Calculated properties

We ran GGA-PBEsol on Sc4AlGaN6 (space group C2/m) (+2.4% biaxial strain in the (001) plane) and found that its unit-cell edge length a is 5.537 angstrom, its b is 9.392 angstrom, its unit-cell parameter c is 5.375 angstrom, its volumetric mass density is 4.597 g/cm^3, its mean nearest-neighbour (NN) spacing is 2.158 angstrom and its d_min(N–first shell) is 2.135 angstrom.
We ran GGA-PBE on PtNiSi₂ (space group No. 31) (+2.25% [010] uniaxial strain) and found that its unit-cell edge length a is 3.476 angstrom, its b is 5.525 angstrom, its unit-cell parameter c is 5.819 angstrom, its volumetric mass density is 9.210 g/cm^3, its mean nearest-neighbour (NN) spacing is 2.368 angstrom and its d_min(Ni–first shell) is 2.365 angstrom.
When ordered MgS₀.₅Te₀.₅ (space group No. 156) (-2.4% equibiaxial strain in (112̄0)) is calculated with GGA-PBE, the unit-cell edge length a is 4.267 angstrom, the unit-cell parameter c is 6.850 angstrom, the volumetric mass density is 3.127 g/cm^3, the mean nearest-neighbour (NN) spacing is 2.529 angstrom, the d_min(Te–first shell) is 2.721 angstrom and the longest center-to-vertex distance in the Te coordination polyhedron is 2.800 angstrom.
We ran GGA-PBEsol on Nb₃Mo₃PtAl (space group No. 25) (-1% [100] uniaxial strain) and found that its unit-cell edge length a is 4.980 angstrom, its b is 5.059 angstrom, its unit-cell parameter c is 5.027 angstrom, its volumetric mass density is 10.34 g/cm^3, its mean nearest-neighbour (NN) spacing is 2.572 angstrom and its d_min(Mo–first shell) is 2.475 angstrom.
When Mg₂ZnO₃ (space group No. 71) (+1.5% equibiaxial strain in (001)) is calculated with GGA-PBEsol, the unit-cell edge length a is 3.041 angstrom, the b is 4.292 angstrom, the unit-cell parameter c is 8.895 angstrom, the volumetric mass density is 4.633 g/cm^3, the mean nearest-neighbour (NN) spacing is 2.116 angstrom and the d_min(Zn–first shell) is 2.146 angstrom.
When PtPdGeSi (space group No. 26) is calculated with r2SCAN meta-GGA, the unit-cell edge length a is 3.592 angstrom, the b is 6.137 angstrom, the unit-cell parameter c is 5.668 angstrom, the volumetric mass density is 10.69 g/cm^3, the mean nearest-neighbour (NN) spacing is 2.460 angstrom and the d_min(Pt–first shell) is 2.483 angstrom.
When EuCu8Si4 (space group I4/m) is calculated with PBE+U, the unit-cell edge length a is 10.30 angstrom and the unit-cell parameter c is 3.788 angstrom.
We ran GGA-PBEsol on NbFeCo₃Cu₃ (space group No. 115) and found that its unit-cell edge length a is 3.578 angstrom, its unit-cell parameter c is 7.204 angstrom, its volumetric mass density is 9.296 g/cm^3, its mean nearest-neighbour (NN) spacing is 2.497 angstrom, its d_min(Nb–first shell) is 2.530 angstrom and its longest center-to-vertex distance in the Nb coordination polyhedron is 2.599 angstrom.
When PbLaSn2O6 (space group R32) is calculated with GGA-PBE, the unit-cell edge length a is 5.955 angstrom, the unit-cell parameter c is 14.40 angstrom, the volumetric mass density is 7.657 g/cm^3 and the mean nearest-neighbour (NN) spacing is 2.217 angstrom.
When TaNbCo6 (space group P4/mmm) (at 12 GPa) is calculated with GGA-PBE, the unit-cell edge length a is 3.583 angstrom, the unit-cell parameter c is 7.167 angstrom, the volumetric mass density is 11.32 g/cm^3, the mean nearest-neighbour (NN) spacing is 2.531 angstrom, the d_min(Ta–first shell) is 2.534 angstrom and the longest center-to-vertex distance in the Ta coordination polyhedron is 2.538 angstrom.
As measured, LaFeO3 (orthorhombic, Pnma) at ambient pressure has a density of 6.63 g/cm³. When cubic LaFeO3 (space group Pm-3m) (at 5 GPa) is calculated with GGA-PBE (remark: doubtful: the k-mesh, or the interpolation on it, may be too coarse), the unit-cell edge length a is 3.836 angstrom, the volumetric mass density is 7.143 g/cm^3, the mean nearest-neighbour (NN) spacing is 2.077 angstrom, the d_min(O–first shell) is 1.918 angstrom, the longest center-to-vertex distance in the O coordination polyhedron is 1.918 angstrom and the volume change is -3.398 %.
Experiment gives unstrained MnI2 (P-3m1) a density of 5.01 g/cm³. When MnI₂ (space group No. 12) (-1.6% [010] uniaxial strain) is calculated with rev-vdW-DF2, the unit-cell edge length a is 7.145 angstrom, the b is 4.019 angstrom, the unit-cell parameter c is 6.766 angstrom, the volumetric mass density is 5.277 g/cm^3, the mean nearest-neighbour (NN) spacing is 2.863 angstrom and the d_min(Mn–first shell) is 2.863 angstrom.
When GdPtHgMg (space group No. 216) (at 4.5 GPa) is calculated with GGA-PBE, the unit-cell edge length a is 6.885 angstrom, the volumetric mass density is 11.75 g/cm^3, the mean nearest-neighbour (NN) spacing is 2.981 angstrom, the d_min(Gd–first shell) is 2.981 angstrom, the longest center-to-vertex distance in the Gd coordination polyhedron is 2.981 angstrom and the volume change is -4.840 %.
We ran GGA-PBE on ordered Hf₀.₅Zr₀.₅O₂ (space group No. 88) (-0.8% [001] uniaxial strain) and found that its unit-cell edge length a is 5.112 angstrom, its unit-cell parameter c is 10.44 angstrom, its volumetric mass density is 8.127 g/cm^3, its mean nearest-neighbour (NN) spacing is 2.077 angstrom, its d_min(O–first shell) is 2.076 angstrom and its longest center-to-vertex distance in the O coordination polyhedron is 2.082 angstrom.
When Au₂MnO₃ (space group No. 59) is calculated with PBE+U, the unit-cell edge length a is 4.661 angstrom, the b is 10.39 angstrom and the unit-cell parameter c is 3.403 angstrom.
We ran GGA-PBE on Pd₃Ni₃Mn₂N₂ (space group No. 99) (+0.8% [001] uniaxial strain) and found that its unit-cell edge length a is 3.995 angstrom, its unit-cell parameter c is 7.974 angstrom, its volumetric mass density is 8.262 g/cm^3, its mean nearest-neighbour (NN) spacing is 2.106 angstrom, its d_min(N–first shell) is 1.843 angstrom and its longest center-to-vertex distance in the N coordination polyhedron is 2.178 angstrom.
When ordered Sn₀.₂₅Ge₀.₇₅O₂ (space group No. 47) (-1.5% equibiaxial strain in (001)) is calculated with GGA-PBE, the unit-cell edge length a is 2.950 angstrom, the b is 6.363 angstrom, the unit-cell parameter c is 6.535 angstrom, the volumetric mass density is 6.289 g/cm^3, the mean nearest-neighbour (NN) spacing is 1.905 angstrom and the d_min(Ge–first shell) is 1.848 angstrom.
Experimentally, SrVO3 (Pm-3m) has a = 3.842 Å (diffraction). When cubic SrVO₃ (space group No. 221) (ferromagnetic) is calculated with GGA-PBE, the unit-cell edge length a is 3.865 angstrom, the volumetric mass density is 5.366 g/cm^3 and the mean nearest-neighbour (NN) spacing is 2.093 angstrom.
When CdNi₃Sn₄O₁₂ (space group No. 204) is calculated with PBE+U, the unit-cell edge length a is 7.787 angstrom.
When ordered ZnSe₀.₄Te₀.₆ (space group No. 119) is calculated with GGA-PBE, the unit-cell edge length a is 4.256 angstrom, the unit-cell parameter c is 29.91 angstrom, the volumetric mass density is 5.319 g/cm^3, the mean nearest-neighbour (NN) spacing is 2.578 angstrom, the d_min(Se–first shell) is 2.530 angstrom and the longest center-to-vertex distance in the Se coordination polyhedron is 2.530 angstrom.
When ordered MoS₁.₂₅Se₀.₇₅ (space group No. 156) (+2% equibiaxial strain in (0001)) is calculated with PBE+D3(BJ), the unit-cell edge length a is 3.259 angstrom, the unit-cell parameter c is 24.49 angstrom, the volumetric mass density is 5.758 g/cm^3, the mean nearest-neighbour (NN) spacing is 2.457 angstrom, the d_min(Mo–first shell) is 2.416 angstrom and the longest center-to-vertex distance in the Mo coordination polyhedron is 2.531 angstrom.
We ran GGA-PBEsol on AlGa3N2P2 (space group P3m1) (+0.8% biaxial strain in the (0001) plane) and found that its unit-cell edge length a is 3.529 angstrom, its unit-cell parameter c is 11.62 angstrom, its volumetric mass density is 4.323 g/cm^3, its mean nearest-neighbour (NN) spacing is 2.054 angstrom, its d_min(Ga–first shell) is 1.950 angstrom and its longest center-to-vertex distance in the Ga coordination polyhedron is 2.352 angstrom.
We ran GGA-PBEsol on ordered Na₂MgSe₀.₅S₁.₅ (space group No. 42) (+3% [010] uniaxial strain) and found that its unit-cell edge length a is 8.761 angstrom, its b is 9.137 angstrom, its unit-cell parameter c is 12.78 angstrom, its volumetric mass density is 2.050 g/cm^3, its mean nearest-neighbour (NN) spacing is 2.639 angstrom and its d_min(Mg–first shell) is 2.545 angstrom.
When GaAl3 (space group C2/m) (+3% biaxial strain in the (001) plane) is calculated with GGA-PBE, the unit-cell edge length a is 9.918 angstrom, the b is 3.024 angstrom, the unit-cell parameter c is 4.797 angstrom, the volumetric mass density is 3.550 g/cm^3, the mean nearest-neighbour (NN) spacing is 2.831 angstrom and the d_min(Al–first shell) is 2.826 angstrom.